Crystal; Symmetry; System; Method; Remark; Result; lab value
AsTe2; C2/m; -; r2SCAN+rVV10; -; "monolayer ionization energy 4.75 eV; 1L electron affinity 4.14 eV; geometric thickness of one layer (without vdW radii) 3.38 Å; bulk interlayer spacing 5.02 Å; nearest atom-pair distance across the interlayer gap 3.18 Å"; -
Al6Tc; Cmcm; (001) slab, top layer 2 Al, then Al and, on the other side, top layer Al, then TcAl2; r2SCAN meta-GGA; -; "mean E_surf 1.53 J/m2; tensile surface stress averaged over both faces and all in-plane directions 1.0 N/m"; -
m-O2Zr; -; Mg_Zr–Al_Zr; HSE06 hybrid DFT; "the host may rearrange around Al_Zr–Mg_Zr(+1); the host may rearrange around Al_Zr–Mg_Zr(0)"; "(+/0) donor level above the valence band 0.54 eV; (+/0) donor level below the conduction band 4.67 eV"; -
OZn; P63mc; N_O center, 2b position, (x, y, z) = (1/3, 2/3, 0.96), growth chemical potentials giving the defect its lowest E_form; r2SCAN with HSE06 band edges; further charges may be stable; formation energy for E_F in the middle of the band gap 2.35 eV; -
C2CaMnO6; R-3; (0001) slab, top layer half a plane of Mn, then CO3; r2SCAN+U; -; surface formation energy 0.88 J/m2; -
zinc-blende BN; -; Mg_i diffusion, q=+2; HSE06 hybrid DFT; -; migration barrier for 3D percolation 1.30 eV; -
Ga7N8Sc; Cm; Mg_Sc center; DD-RSH-CAM; further charges may be stable; "zero-phonon line for electron capture in charge state 0 2.84 eV; structural relaxation energy after a defect of charge 0 captures an electron 0.72 eV; mean phonon energy E_ph for capture of an electron by the 0 charge state 58 meV; lower bound on the HR factor for electron capture at charge 0 12.5; classical energy barrier to non-radiative electron capture by the defect in charge state 0 1.56 eV; emission peak energy for radiative electron capture in charge state 0 2.12 eV"; -
NaUBr4; C2/m; -; r2SCAN+rVV10; -; magnetic moment per atom 0.50 μB/atom; -
Ag2P2S11Ti2; Pnma; (001) slab, top layer 3 S, then 2 Ti, from the bulk band edges; r2SCAN+rVV10; -; ionization potential 5.70 eV; -
alpha-BaZn2As2; Pnma; (001) surface, ending in Ba over As, from the bulk band edges; HSE06 hybrid DFT; -; electron affinity χ 2.38 eV; -
C6H8Ag2N4O6S; P-1; (11-1) surface, ending in H (out of AgCHO) over HO (out of HO2), half a plane of H, CNO, half a plane of H, O (out of HO2), AgH, CH2N2SO, C, AgCO (out of AgCHO) and H; r2SCAN+rVV10; -; surface formation energy 0.35 J/m2; -
BiO6VZn2; P-1; -; r2SCAN meta-GGA; -; "V–O nearest-neighbor distance 1.68 Å; Zn–O nearest-neighbor distance 1.92 Å; Bi–O nearest-neighbor distance 2.11 Å"; -
As3NSn2Zn2; C2; Sb_Sn center, host decomposition products as atomic reservoirs; r2SCAN with HSE06 band edges; -; "E_form at the VBM (q = +1) 0.60 eV; E_form at the VBM (q = 0) 0.88 eV"; -
krieselite (Al2F2GeO4); -; Si_Al center, at the defect's most favorable μ limit; r2SCAN with HSE06 band edges; -; "E_form at the VBM (q = +1) -2.37 eV; E_form at the VBM (q = -1) 9.03 eV"; -
brannerite-type MgV2O6; C2/m; -; r2SCAN meta-GGA; -; volume 11.2 Å^3/atom; volume = 11.28 Å³/atom (diffraction)
β-N4Si3; -; Mn_i center; DD-RSH-CAM; further charges may be stable; "ZPL (h⁺ capture at q = +1) 4.50 eV; reorganization energy for hole capture by the q = +1 defect 0.62 eV; avg. phonon energy (h⁺ capture at q = +1) 92 meV; S (Huang–Rhys, lower bound) for h⁺ capture at q = +1 6.7; classical barrier for nonradiative hole capture in charge state +1 6.08 eV; emission peak energy for radiative hole capture in charge state +1 3.88 eV"; -